DFT results

compound, symmetry, case, theory, remark, calculated min. direct gap [eV], expt.
Sr2(VO)3(SeO3)5, Pnma, on the r2SCAN+U structure, B3LYP, -, 4.12, -
Ba₆BiB₃S₁₂, "P2₁/c, No. 14", -, RPBE, it relaxed far from the starting structure, 2.62, -
Cu3N, Pm-3m, -, BLYP, -, 1.09, "Cu3N (Pm-3m): smallest direct gap 1.79 eV (direct Tauc gap, N-rich film sputtered in pure N2 at 3.5 Pa, surface oxidised, transmission)"
K₃CdB₅O₁₀, "P2₁/c, No. 14", with r2SCAN cell and atomic positions, PBE0, it relaxed far from the starting structure, 6.49, -
monoclinic HfO2, P21/c, on the r2SCAN structure, B3LYP, -, 6.08, "smallest direct gap 5.61 eV (monoclinic, powder, 300 K, diffuse reflectance)"
cotunnite-type stannous chloride, -, -, r2SCANh, -, 4.13, "band gap 3.9 eV (300 K, diffuse reflectance)"
3R-ZrCl2, R3m, -, r2SCAN+D4, -, 1.58, -
tetragonal γ-lithium aluminate, -, -, PBE0, -, 7.28, -
iridium(III) sulfide (Ir₂S₃), "Pbcn, No. 60", -, "HSE06, corrected for spin-orbit coupling", -, 1.77, -
lithium copper titanium sulfide (LiCu₃TiS₄), "P4̄3m, No. 215", with r2SCAN cell and atomic positions, HISS, -, 3.37, -
YPtSb, F-43m, -, "HSE06, corrected for spin-orbit coupling", -, 0.65, band gap 0.16 eV (high-temperature resistivity)
α-sodium tetraborate, -, -, hybrid DFT (HSE06), -, 6.42, -
Ba₂B₁₀O₁₇, "P1̄, No. 2", with r2SCAN cell and atomic positions, r2SCAN0, -, 8.80, -
bismuth gallium oxide (Bi₂Ga₄O₉), "Pbam, No. 55", -, PBE0, -, 5.10, band gap 2.75 eV (powder)
lithium fluoride (LiF), "Fm3̄m, No. 225", -, revPBE, -, 8.58, "band gap 13.7 eV (single crystal, direct)"
samarium scandate (SmScO₃), "Pnma, No. 62", with r2SCAN cell and atomic positions, G0W0@r2SCAN, 4f levels left out, 7.01, "SmScO3 (Pnma): band gap 5.55 eV (film, ellipsometry)"
Tl2O, R-3m, -, PBE+D3, -, 0.48, -
Li₂In₂SiS₆, "Cc, No. 9", with r2SCAN cell and atomic positions, G0W0@r2SCAN, -, 3.92, band gap 3.61 eV (powder)
Rb(H₂SeO₃)(HSeO₃), "P2₁2₁2₁, No. 19", with r2SCAN cell and atomic positions, DD-RSH-CAM with spin-orbit coupling, -, 8.01, "optical gap 4.84 eV (single crystal, 293 K, optical absorption edge)"
zinc blende gallium phosphide, "F4̄3m, No. 216", with r2SCAN cell and atomic positions, hybrid DFT (HSE06), -, 2.80, smallest direct gap 2.78 eV (E0 end point of the alloy series)
titanium oxybromide (TiOBr), "Pmmn, No. 59", using the Hubbard-U-corrected r2SCAN-rVV10 structure, hybrid DFT (HSE06), -, 2.32, band gap 1.65 eV
pyrite-type zinc disulfide, -, with r2SCAN cell and atomic positions, B3LYP, -, 3.32, -
molybdite (molybdenum trioxide), -, cell and ions relaxed in r2SCAN+rVV10, LC-ωPBE, -, 9.58, "MoO3 (orthorhombic alpha-MoO3, Pnma): smallest direct gap 3.2 eV (nanostructure, diffuse reflectance spectroscopy)"
1T-germanium diiodide, -, cell and ions relaxed in r2SCAN+rVV10, G0W0@r2SCAN, -, 2.90, band gap 2.59 eV (optical measurement)
tetragonal scheelite bismuth vanadate, -, with r2SCAN cell and atomic positions, HISS, -, 3.87, -
pyrophanite (manganese titanate), "R3̄, No. 148", -, DFT (r2SCAN), -, 1.98, -
Na₂MnGe₂Se₆, "I4/mcm, No. 140", cell and ions relaxed in r2SCAN+rVV10, B3LYP, -, 2.66, -
CoGa2O4, Imma, on the r2SCAN+U structure, LC-ωPBE, -, 8.09, -
euclase (BeAlSiO₄(OH)), -, -, DFT-LDA, -, 5.76, -
chalcopyrite silver aluminum sulfide, -, -, revPBE+D3, -, 2.18, "band gap 3.13 eV (single crystal, room-temperature gap)"
barium zirconium sulfide (Ba₂ZrS₄), "I4/mmm, No. 139", -, optB86b-vdW, -, 0.70, -
zinc gallate spinel, -, -, HSEsol, -, 4.72, -